{"formula": "zinc metastannate (ZnSnO3)", "sg": "C2/m", "case": "(100) surface plane, t_film = 19.0 Å", "xc": "PBE", "calculated smallest direct gap [eV]": 0.659, "measured": "bulk ZnSnO3 (R-3): optical gap 3.7 eV (at an unstated temperature, by optical absorption)"}
{"formula": "InAlAsSb(11-20)", "sg": "R3m", "case": "t_film = 8.8 Å", "xc": "PBE", "calculated smallest direct gap [eV]": 0.939}
{"formula": "ordered Hf0.5Zr0.5O2(110)", "sg": "I4_1/a", "case": "t_film = 3.6 Å", "xc": "HSE06@PBE", "calculated smallest direct gap [eV]": 5.639}
{"formula": "lead sulfide (PbS)", "sg": "P6_3mc", "case": "(10-10) surface plane, t_film = 3.6 Å", "xc": "r²SCAN", "calculated smallest direct gap [eV]": 1.049, "measured": "bulk PbS (rocksalt, Fm-3m): smallest direct gap 0.41 eV (300 K, direct)"}
{"formula": "Sc2GaN3(10-10)", "sg": "P-3m1", "case": "t_film = 10.9 Å", "xc": "PW91", "calculated smallest direct gap [eV]": 1.292}
{"formula": "SnHfO4", "sg": "I41md", "case": "(110) surface, 7.3 Å film", "xc": "PBE0@PBE", "calculated smallest direct gap [eV]": 4.773}
{"formula": "ScAl3O6(10-10)", "sg": "P-3m1", "case": "t_film = 8.2 Å", "xc": "HSE06", "calculated smallest direct gap [eV]": 4.687}
{"formula": "gallium arsenide (GaAs)", "case": "(110) surface plane, t_film = 16.1 Å", "xc": "PBEsol", "calculated smallest direct gap [eV]": 0.862, "measured": "bulk GaAs (zincblende, F-43m): band gap 1.4 eV"}